Simulation summary

When Mo₂BaRb₂O₈ (#166) is calculated with r2SCAN+rVV10, the bulk modulus is 42 GPa.
We ran DFT (r2SCAN) on ReCoN₂ (#187) (remark: the magnetic order is undecided) and found that its largest atomic moment is 1.85 μB and its magnetisation is 0.54 T.
We ran strained cells' stresses (r2SCAN+D4) on Bi₂OS₂ (#129) (temperature: 300, carriers: electrons, doping: 19) and found that its longitudinal modulus, as AMSET was given it is 110 GPa.
When the (112) surface of Ac2MgZrTe6 (P21/c) is calculated with r2SCAN+rVV10, the surface energy is 0.6 J/m2.
When PtGe₂(111) surface (#225) (slab: large) is calculated with learned potential, on a structure that it relaxed and DFT didn't, the adsorption energy of O by a learned potential, on a structure that it relaxed and DFT didn't is 1.34 eV, the adsorption energy of OH by a learned potential, on a structure that it relaxed and DFT didn't is 0.04 eV and the adsorption energy of O less that of OH by a learned potential, on a structure that it relaxed and DFT didn't is 1.30 eV.
We ran DFT (r2SCAN) on In₄Pt₂Sc₅(010) surface (#55) and found that its surface energy is 1.4 J/m2.
When Zr₃ON(11-23) surface (#148) is calculated with DFT (r2SCAN), the work function is 3.6 eV.
We ran r2SCAN+rVV10 on SnIn₂ZnN₄ (#31) and found that its density is 6.78 g/cm³, its energy above competing phases is 6 meV/atom and its cohesive energy is 3.85 eV/atom.
We ran DFT (r2SCAN) on Zn₈Au₇Ag₁₂Rh(10-11) surface (#160) and found that its surface energy is 1.0 J/m2.
When V3Ni10Zn (C2/m) is calculated with DFT (r2SCAN), the energy above competing phases is 29 meV/atom.
We ran r2SCAN+rVV10 on Bi₃LaK₃CsS₈ (#166) and found that its net magnetic moment is 0.0 μB/atom.
We ran r2SCAN+rVV10 on SnNaP(0001) surface (#166) and found that its ionization energy is 2.8 eV.
Experimentally, Pt3V (I4/mmm) has a formation enthalpy of -110 kJ/mol (direct synthesis calorimetry at 1473 K). We ran DFT (r2SCAN) on Cu3Au-type Pt₃V (treated as non-magnetic) and found that its formation energy is -0.4 eV/atom.
When VRb₃TeSe₃ (#62) is calculated with r2SCAN+rVV10, the volume is 35 Å³/atom.
We ran DFT (r2SCAN) on Cu₃K₂Si₄O₈Te₂ (#164) and found that its formation energy is -2.0 eV/atom.
We ran DFT (r2SCAN) on Al₄MgSb₅ (#82) and found that its net magnetic moment is 0.0 μB/atom.
Measurements on Nd2O3 (P-3m1) find a density of 7.24 g/cm³. When B-type Nd2O3 (C2/m) is calculated with r2SCAN+U, the density is 7.08 g/cm³ and the energy above competing phases is 8 meV/atom.
We ran r2SCAN+rVV10 on the (211) surface of K8Hg3CdTe4 (Pm-3m) and found that its surface energy is 0.4 J/m2.
When ordered Ta₁.₅Nb₀.₅Ni (#42) is calculated with r2SCAN, from the Fermi surface, the mean plasma frequency is 3.86 eV.
When Bi₃LaS₆ (#11) is calculated with r2SCAN+rVV10, the formation energy is -1.0 eV/atom.
We ran hybrid DFT (HSE06) on gamma-Y₂Si₂O₇ (#14) and found that its calculated band gap is 6.7 eV.
When the (21-30) surface of Co3Ga (P63/mmc) is calculated with DFT (r2SCAN), the work function is 4.6 eV.
When In₂C₃N₆ (#167) is calculated with r2SCAN+rVV10, the formation energy is -0.1 eV/atom.
When HfSc₄MgN₆ (#12) is calculated with DFT (r2SCAN), the volume is 11 Å³/atom.